First-principles data

## Cd2OSe (I-42d), pressurized to 2 GPa
revM06 results
calculated band gap: 2.33 eV

## CdCaC2O6 (R-3)
hybrid DFT (HSE06) results
calculated band gap: 5.55 eV

## Cr5Ge3C (P63/mcm), -3.6% uniaxial strain along [0001], other dimensions held
DFT-PBEsol results
calculated band gap: 0.00 eV

## Zr6CN4O (C2), +3% biaxial strain in the (001) plane, other dimensions held
hybrid DFT (HSE06) results
calculated band gap: 0.00 eV

## Au2Ag2Ga (P4/mbm), -3% uniaxial strain along [110]
TASK results
calculated band gap: 0.00 eV

## CuPd2Pt3 (P-3m1)
vdW-DF3-opt2 results
calculated band gap: 0.00 eV

## Cd2Cu4SiGeS8 (Amm2)
hybrid DFT (HSE06) results
calculated band gap: 1.96 eV

## AuBSe2 (I-42d)
evGW0@PBEsol results
calculated band gap: 1.37 eV

## lanthanum scandium oxide (P3m1)
DFT (r2SCAN) results
calculated band gap: 3.96 eV
observed: LaScO3 (Pnma): band gap 6.0 eV (onset of optical conductivity)

## Ag3AuIn8 (I4122)
HSE12 results
calculated band gap: 0.00 eV

## face-centered cubic aluminium, pressurized to 5 GPa
GW (G0W0 from PBEsol) results
calculated band gap: 0.00 eV
observed: Al (Fm-3m) at ambient pressure: band gap 0 eV (a metal, no gap)

## Ti3WHfC5 (R3m)
LAK results
calculated band gap: 0.00 eV

## L12 Ni3Ge (Pm-3m)
r2SCAN+SOC results
calculated band gap: 0.00 eV

## LiScO2 (R-3m)
hybrid DFT (HSE06) results
calculated band gap: 5.34 eV

## Mo2TiS6 (P-31m)
DFT (LDA) results
calculated band gap: 0.00 eV

## C18H12F4 (P-1), uniaxial [010] strain of +2%
HSE06+D3 results
calculated band gap: 2.30 eV

## AgGaSe2 (P-4m2)
r2SCAN0 results
calculated band gap: 1.83 eV
observed: AgGaSe2 (chalcopyrite, I-42d): band gap 1.8 eV (298 K)

## HgZnCuBSe4 (I-4)
hybrid DFT (HSE06) results
calculated band gap: 1.32 eV

## NiPt2Ti3Ge3 (P3m1)
DFT (r2SCAN) results
calculated band gap: 0.91 eV

## Ag13In3 (Amm2), -1% uniaxial strain along [100]
HISS results
calculated band gap: 0.00 eV

## Sc4SiPS2 (F222)
DFT-PBEsol results
calculated band gap: 0.00 eV

## La3Cu2Zn4 (C2/m), +3.6% shear strain between [100] and [010]
rev-vdW-DF2 results
calculated band gap: 0.00 eV

## Mo3S4Te2 (P3m1)
r2SCAN+rVV10 results
calculated band gap: 0.00 eV

## MoTiSeTe3 (P-6m2), at the lattice parameters of NbMoSeTe3
rev-vdW-DF2 results
calculated band gap: 0.00 eV